| formula | space group | case | expt. | method | remark | result |
|---|---|---|---|---|---|---|
| Zr8Al2C3N3 | P-3m1 | neutral C-on-N antisite (site 1 of 2), 48-atom cell | - | HSE | - | density of electronic states g(E) within roughly 0.4 eV on either side of the Fermi level 0.220 states/eV per atom |
| Y$_{3}$MgN | - | film, in (10-10) orientation,, about 8 Å thick ({211} on the underlying cubic axes) | - | SOGGA | - | E$_{vac}$ − E$_{F}$ 2.9 eV |
| NiSn$_{2}$F$_{6}$ | - | point defect $\mathrm{Cr_{Ni}}$ in a sheet, 1 in 4 | - | r²SCAN | - | total spin magnetic moment of the cell 8 Bohr magnetons; largest atomic spin magnetic moment 2.558 Bohr magnetons |
| Cu$_{4}$Pt$_{5}$W | P4/mmm | (101) surface plane, 10.9 Å film | - | r²SCAN+SOC | doubtful: it includes the strain energy of another functional's geometry | E$_{surf}$ 2.2 J/m² |
| Ca4H3F5 | P-43m | - | - | HSE | - | heat of formation -2.8 eV per atom |
| VTi$_{4}$N$_{4}$ | I4/m | (001) surface plane, 8.4 Å film | - | r²SCAN | - | density of electronic states g(E) within roughly 0.2 eV on either side of the Fermi level 0.470 states/eV per atom |
| OsO$_{2}$Cl$_{2}$ | I4/mmm | free-standing 2D crystal, 3 layers | - | DFT-LDA | doubtful | E$_{vac}$ − E$_{F}$ 7.1 eV |
| BaSi2 | P4332 | Eu substituting for Ba, 1 in 8 | undoped BaSi2 (Pnma): band gap 1.24 eV (diffuse reflectance) | HISS | - | theoretical maximum gap around the Fermi energy 0.528 eV; theoretical electronic gap between occupied and empty levels 0.528 eV; total spin magnetic moment of the cell 7 Bohr magnetons; largest atomic spin magnetic moment 7.003 Bohr magnetons |